Compound  Symmetry  System  lab value  Functional  Remark  Result
orthorhombic Ge₂Si₂C  Imm2  -3.6% biaxial strain in the (100) plane  -  r2SCAN  -  lattice parameter a 3.689 Å; length of lattice vector b 3.504 Å; c-axis length 24.99 Å; crystal density 4.389 g/cm3; ⟨d_NN⟩ 2.135 Å; distance from silicon to the closest atom in its first coordination shell 2.029 Å
Sr2FeTaO6  P4/mmm  +1% biaxial strain in the (001) plane  -  r2SCAN  -  lattice parameter a 4.001 Å; c-axis length 8.040 Å; crystal density 6.555 g/cm3; ⟨d_NN⟩ 2.117 Å; distance from oxygen to the closest atom in its first coordination shell 1.949 Å; longest O bond length in the first coordination shell 2.072 Å
A15 V3Si  Pm-3n  +0.75% uniaxial strain along [111]  unstrained V3Si (A15, Pm-3n): a = 4.722 Å; unstrained V3Si (Pm-3n): density = 5.706 g/cm³ (X-ray)  r2SCAN  -  lattice parameter a 4.686 Å; crystal density 5.841 g/cm3; ⟨d_NN⟩ 2.412 Å; distance from silicon to the closest atom in its first coordination shell 2.619 Å; longest Si bond length in the first coordination shell 2.620 Å; average strain perpendicular to the loading direction -0.272 %
monoclinic Cu₂HgSnSSe₃  Cm  -1% uniaxial strain along [001]  -  r2SCAN  -  lattice parameter a 8.204 Å; length of lattice vector b 8.240 Å; c-axis length 6.910 Å; crystal density 6.251 g/cm3; ⟨d_NN⟩ 2.397 Å; distance from tin to the closest atom in its first coordination shell 2.465 Å
tetragonal MgCdZn₂Se₄  I4̄2m  -  -  PBEsol  -  lattice parameter a 5.791 Å; c-axis length 11.78 Å; crystal density 4.904 g/cm3; ⟨d_NN⟩ 2.491 Å
monoclinic Au₂HfS₂Se  C2/m  -  -  PBEsol  doubtful  lattice parameter a 18.73 Å
monoclinic SnPt₃S₈  C2/m  +2.4% biaxial strain in the (100) plane  -  r2SCAN+rVV10  -  lattice parameter a 21.64 Å; length of lattice vector b 3.664 Å; c-axis length 6.337 Å; crystal density 6.635 g/cm3; ⟨d_NN⟩ 2.425 Å; distance from platinum to the closest atom in its first coordination shell 2.405 Å
monoclinic TaP₂BiO₁₀  Cm  at 8 GPa  -  r2SCAN  -  lattice parameter a 8.282 Å; length of lattice vector b 6.724 Å; c-axis length 6.555 Å; crystal density 6.641 g/cm3; ⟨d_NN⟩ 1.679 Å; mean bond length between the P site and its 6 nearest neighbours 1.799 Å
monoclinic Au₈InSn₂  C2/m  -1.5% biaxial strain in the (001) plane  -  PBEsol  -  lattice parameter a 15.01 Å; length of lattice vector b 4.073 Å; c-axis length 6.842 Å; crystal density 15.69 g/cm3; ⟨d_NN⟩ 2.865 Å; distance from gold to the closest atom in its first coordination shell 2.839 Å
orthorhombic BaPrAlO₄  Fmm2  -  -  PBEsol  -  lattice parameter a 5.370 Å; length of lattice vector b 5.370 Å; c-axis length 12.63 Å; crystal density 6.731 g/cm3; ⟨d_NN⟩ 2.106 Å
tetragonal Ag₄Cu₃Al  I4/mmm  +2.4% uniaxial strain along [001]  -  r2SCAN  -  lattice parameter a 3.918 Å; c-axis length 15.48 Å; crystal density 9.072 g/cm3; ⟨d_NN⟩ 2.735 Å; distance from silver to the closest atom in its first coordination shell 2.724 Å; longest Ag bond length in the first coordination shell 2.772 Å
monoclinic C₅H₅Br₅  P2₁/c  at 4 GPa  C5H5Br5 (P21/c): a = 10.635, b = 8.46, c = 11.203 Å (single crystal, 150 K, single-crystal X-ray diffraction, on the paper's own axes)  r2SCAN+D3(BJ)  -  lattice parameter a 9.952 Å; length of lattice vector b 7.910 Å; c-axis length 10.57 Å; crystal density 3.773 g/cm3; ⟨d_NN⟩ 1.372 Å; distance from carbon to the closest atom in its first coordination shell 1.082 Å